First-principles data

Experiment gives CuSiO3 (dehydrated dioptase, R-3) a band gap of 3.52 eV (powder, 300 K, UV-VIS reflectance). When copper(II) metasilicate (space group R-3) is calculated with r2SCAN, the calculated band gap is 0.00 eV.